Calculated properties

| crystal | space group | system | functional | remark | result | experimental value |
|---|---|---|---|---|---|---|
| C8H12O4 | No. 2 | at 2 GPa | r2SCAN+D3(BJ) | - | minimum optical phonon frequency ω_min at the Γ point (imaginary modes negative) 95.10 1/cm | - |
| Ca3Hf2Te7 | I4/mmm | - | MACE-MPA-0 (machine-learned potential) | - | minimum optical phonon frequency ω_min at the Γ point (imaginary modes negative) -88.81 1/cm | - |
| CsMg3ZnPAs2 | Pmm2 | - | GAM | - | electron effective mass 0.20 m_0 | - |
| alpha-nickel(II) molybdate | No. 12 | +1.6% biaxial strain in the (100) plane | v2-sregTM | - | maximum local spin moment 1.628 μB | unstrained NiMoO4 (C2/m): ordered moment = 1.62 μB (for Ni, 1.5 K, neutron powder diffraction) |
| Mg3Pb3Cu4In4 | No. 8 | Cm order with 88% unlike pairs | r²SCAN | doubtful: it includes the strain energy of another functional's geometry | energy relative to the C2/m ordering with 100% unlike pairs 4.701 meV per atom | - |
| In3Al2P3As2 | No. 160 | - | r²SCAN | - | cell volume per atom 24.6 Å³ per atom | - |
| Ti5Ge2Si3 | P2/m | at 3 GPa | r²SCAN | doubtful | mean density of states in a window of roughly ±0.2 eV centred on EF 0.479 states/eV per atom | - |
| Sr3Cu2Fe2O5Se2 | I4/mmm | - | PET-OMat-S (machine-learned potential) | - | cell volume per atom 15.6 Å³ per atom | - |
| CaPb2S3 | No. 164 | - | r²SCAN | - | elastic Debye temperature θD 268.3 K | - |
| NbRu2Fe | No. 123 | - | RPA@PBEsol | doubtful: it includes the strain energy of another functional's geometry | formation energy from the elements -0.14 eV/atom | - |
| SnZnSe2 | No. 186 | - | r2SCAN+rVV10 | - | calculated energy gap 0.77 eV | - |
| Zr2N2BrI | Pmm2 | - | PET-OMAD-S+D3(BJ) (machine-learned potential) | - | cell volume per atom 21.3 Å³ per atom | - |
| Hf2TiNi4Ge4 | Immm | -0.8% uniaxial strain along [010] | PBEsol | - | mean density of states in a window of roughly ±0.4 eV centred on EF 0.448 states/eV per atom; ΔE vs. the undeformed cell 0.633 meV per atom; uniaxial tensile stress (negative in compression) -1.636 GPa | - |
| Pt2SnGeSe2 | No. 4 | -1.5% biaxial strain in the (001) plane | MACE-MPA-0 (machine-learned potential) | - | ΔE vs. the undeformed cell 5.882 meV per atom; avg. in-plane stress (+ = tension) -3.209 GPa | - |
| Li2AgAsI6 | No. 148 | at 4 GPa | r²SCAN | - | cell volume per atom 28.1 Å³ per atom | - |
| TiMnS8 | P422 | - | LDA | - | cell volume per atom 16.2 Å³ per atom | - |
| WV2O6 | No. 5 | - | PBEsol | not the ground state | ρ 3.528 g/cc; avg. NN distance rNN 1.788 Å; length of lattice vector a 9.814 Å; lattice constant b 5.681 Å; lattice parameter c 6.444 Å; lattice parameter β (conventional cell) 90.19 deg | WV2O6 (P42/mnm): density = 6560 kg/m³ |
| MnAg4Sn | No. 160 | - | PET-OMat-S (machine-learned potential) | - | cell volume per atom 19.8 Å³ per atom | - |
| Ni2CuSn2 | No. 156 | - | r²SCAN | - | formation energy from the elements -0.15 eV/atom | - |
| H4CuO2Cl2 | No. 53 | at 5 GPa | GW (G₀W₀@r2SCAN) | - | calculated energy gap 3.59 eV | - |
| Cr3B4 | No. 71 | -2.4% uniaxial strain along [001] | PET-MAD-S 1.6 (machine-learned potential) | - | ΔE vs. the undeformed cell 7.839 meV per atom; uniaxial tensile stress (negative in compression) -13.61 GPa | - |
| carborundum | No. 156 | - | GW (G₀W₀@r2SCAN) | - | calculated direct band gap 4.054 eV | SiC (cubic, F-43m): smallest direct gap = 6.0 eV (300 K) |
| GeSiO3 | No. 221 | - | TM | - | cell volume per atom 9.2 Å³ per atom | - |
| V2Rh | I4/mmm | - | WC | - | mean density of states in a window of roughly ±0.2 eV centred on EF 1.507 states/eV per atom; mean magnitude of the group velocity on the Fermi surface 2.683 10⁵ m/s | - |
| Al2SiO | I-42d | - | r²SCAN | - | length of lattice vector a 4.874 Å; lattice parameter c 10.39 Å; ρ 2.638 g/cc; avg. NN distance rNN 2.070 Å | - |
| BaSrHf2O6 | No. 123 | - | HSE06@PBE | - | calculated direct band gap 5.521 eV | - |
| Ta4Mo3 | No. 12 | -1% biaxial strain in the (001) plane | MACE-MPA-0 (machine-learned potential) | - | ΔE vs. the undeformed cell 4.492 meV per atom; avg. in-plane stress (+ = tension) -4.323 GPa | - |
| NbW2 | Fd-3m | - | r²SCAN | - | VRH Poisson's ratio 0.353; polycrystalline longitudinal sound velocity 5.031 km s⁻¹; transverse acoustic velocity vT in polycrystalline form 2.395 km s⁻¹; elastic Debye temperature θD 309.1 K | - |
| LaAuO3 | No. 40 | on the lattice of LaCuO3 | PBEsol | - | calculated energy gap 2.01 eV | - |
| GaBN2 | P3m1 | - | PBEsol+SOC | - | hole effective mass mh* harmonically averaged over directions 0.697 m_0 | - |
| NaH2I | P21/m | - | DSH | - | calculated energy gap 7.22 eV | - |
| YTaN2O | No. 26 | at 5 GPa | PBEsol | - | hole effective mass mh* harmonically averaged over directions 1.155 m_0 | - |